When neutral interstitial oxygen in SrGa$_{2}$ (P6/mmm, No. 191) (24-atom cell) is calculated with PBE, the electronic density of states near the Fermi level (within about 0.4 eV) is 0.396 states/eV per atom.
When In$_{4}$N$_{3}$Br$_{3}$ (Cm, No. 8) is calculated with PBEsol, the mean separation ⟨d⟩ between bromine and its 2 closest neighbors is 2.806 Å.
When TiGe3N4O2 (P1) is calculated with MACE-MPA-0 (machine-learned potential), the average volume per atom is 14.7 Å³ per atom.
When WMoN (I4$_{1}$md, No. 109) is calculated with PBEsol, the length of lattice vector a is 4.236 Å, the cell length c is 7.931 Å, the D$_{calc}$ is 13.72 g/cm3, the average distance from each atom to its closest neighbor is 2.088 Å and the min. internuclear distance is 2.088 Å.
We ran rev-vdW-DF2 on a freestanding sheet of SnBiSbTe$_{4}$ (C2/m, No. 12) (1 layer) and found that its E$_{vac}$ − E$_{VBM}$ is 5.17 eV.
We ran PBE+D3(BJ) on ZrSnS$_{4}$ (P2/m, No. 10) and found that its average volume per atom is 22.3 Å³ per atom.
We ran LDA on a freestanding sheet of InSbSeTe$_{2}$ (R3m, No. 160) (1 layer) and found that its cleavage energy is 0.27 J/m².
When the (11$\bar{2}$0) surface plane of PtSeTe (P3m1, No. 156) (3.9 Å film) is calculated with PBE (remark: doubtful: it includes the strain energy of another functional's geometry), the E$_{surf}$ is 0.60 J/m².
We ran HSE06@PBE on the (0001) surface of α-Ga2O3 (R-3c) (4.5 Å film) and found that its theoretical electronic band gap is 4.01 eV. Experiment gives bulk Ga2O3 (α, corundum, R-3c) a band gap of 5.1 eV.
When the (110) surface plane of B2 NiAl (Pm$\bar{3}$m, No. 221) (18.2 Å film) is calculated with PBEsol, the work function Φ is 4.83 eV. When it is measured, the work function is 4.81 eV (CsCl structure (B2), (110) face, photoemission low-energy cutoff).
When the (110) surface of WSiO4 (I41md) (4.3 Å film) is calculated with PBEsol, the conduction band minimum below the vacuum level is 5.09 eV.
We ran WC on a neutral H interstitial in HgTe (F-43m) (32-atom cell, Te-rich) (remark: doubtful: it includes the strain energy of another functional's geometry) and found that its E$_{form}$ is 1.34 eV.
We ran PBE on the (001) surface plane of MoAl$_{12}$ (Im$\bar{3}$, No. 204) (11.4 Å film) and found that its work function Φ is 4.07 eV.
We ran PBE on the (11$\bar{2}$0) surface plane of In$_{5}$P$_{3}$AsSb (R3m, No. 160) (8.7 Å film) and found that its average distance from each atom to its closest neighbor is 2.610 Å, its vertical distance between the film's topmost and bottommost nuclei is 7.895 Å and its min. internuclear distance is 2.544 Å.
We ran LDA on the (11$\bar{2}$0) surface plane of ordered Mg$_{0.2}$Zn$_{0.8}$S (R3m, No. 160) (5.7 Å film) and found that its E$_{surf}$ is 0.68 J/m².
We ran LDA on gallium-site silicon (6-fold site) in Mg$_{2}$Ga$_{3}$AlO$_{8}$ (Imm2, No. 44) (1 in 6) and found that its substitution energy is 0.04 eV.
We ran PBE on TiMnGa$_{2}$ (Pmmm, No. 47) and found that its net magnetic moment μ is 0.57 Bohr magnetons per atom.
When a neutral zirconium-site vacancy in ordered Hf$_{0.5}$Zr$_{0.5}$O$_{2}$ (P$\bar{4}$m2, No. 115) (24-atom cell) is calculated with PBE, the total magnetic moment per cell is 4 Bohr magnetons and the highest spin magnetic moment among all atomic sites is 0.622 Bohr magnetons.
When a thin (0001)-oriented layer of AuAg$_{3}$ (about 7 Å thick, with Pt for the outermost Ag) is calculated with PBEsol (remark: doubtful), the electronic density of states near the Fermi level (within about 0.2 eV) is 0.802 states/eV per atom.
We ran r2SCAN on Sb$_{2}$O$_{5}$ (Cmcm, No. 63) and found that its theoretical electronic band gap is 0.90 eV. As measured, Sb2O5 (phase not stated) has a band gap of 3.0 eV (anodic passive film on the metal).
When ordered ZnS$_{0.5}$Te$_{0.5}$ (P3m1, No. 156) is calculated with Stillinger-Weber (force field), the average volume per atom is 24.3 Å³ per atom.
We ran rev-vdW-DF2 on the (010) surface plane of NbWGe$_{2}$Si$_{2}$ (Cm, No. 8) (8.2 Å film) and found that its work function Φ is 4.79 eV.
When the (110) surface plane of NaCl-type MgSe (5.8 Å film) is calculated with PBE, the E$_{vac}$ − E$_{VBM}$ is 4.55 eV.
We ran MACE-MPA-0 (machine-learned potential) on the (010) surface of Co4HfZrSi4 (C2/m) (3.7 Å film) and found that its E$_{surf}$ is 2.33 J/m².
We ran r2SCANh on a neutral In vacancy in InAlAsSb (R3m) (28-atom cell) and found that its theoretical widest band gap in the vicinity of the Fermi level is 0.342 eV, its theoretical electronic gap between occupied and empty levels is 0.202 eV, its total magnetic moment per cell is 3 Bohr magnetons and its highest spin magnetic moment among all atomic sites is 0.308 Bohr magnetons.
We ran r2SCAN on the (0001) surface of hcp Cu (P63/mmc) (10.5 Å film) (remark: doubtful: it includes the strain energy of another functional's geometry) and found that its E$_{surf}$ is 1.56 J/m². Measurements on Cu (Fm-3m) find a mean surface energy of 1.65 J/m².
When a neutral vanadium antisite on the magnesium site (site 1 of 2) in Mg$_{2}$GaVP$_{4}$ (I$\bar{4}$, No. 82) (32-atom cell) is calculated with HSEsol, the theoretical electronic gap between occupied and empty levels is 0.000 eV, the total magnetic moment per cell is 3 Bohr magnetons and the highest spin magnetic moment among all atomic sites is 1.662 Bohr magnetons.
We ran PBE on the (001) surface plane of rock-salt HfN (4.5 Å film) and found that its work function Φ is 2.82 eV. Experimentally, HfN (Fm-3m) has a work function of 3.7 eV.
When the (010) surface of Li2GaAlO4 (C2/m) (5.8 Å film) is calculated with PBE, the E$_{surf}$ is 1.53 J/m².
When Ga$_{3}$Al$_{2}$NP$_{4}$ (R3m, No. 160) is calculated with PBE (remark: doubtful: it includes the strain energy of another functional's geometry), the enthalpy of formation is -0.40 eV per atom.
We ran r2SCAN on a neutral hafnium-site vacancy (site 2 of 2) in Hf$_{2}$GeSiO$_{8}$ (I$\bar{4}$, No. 82) (24-atom cell) and found that its theoretical widest band gap in the vicinity of the Fermi level is 3.673 eV and its theoretical electronic gap between occupied and empty levels is 0.000 eV.
When a freestanding sheet of WCSe (Pmn2$_{1}$, No. 31) (2 layers) is calculated with LDA, the electronic density of states near the Fermi level (within about 0.2 eV) is 0.347 states/eV per atom.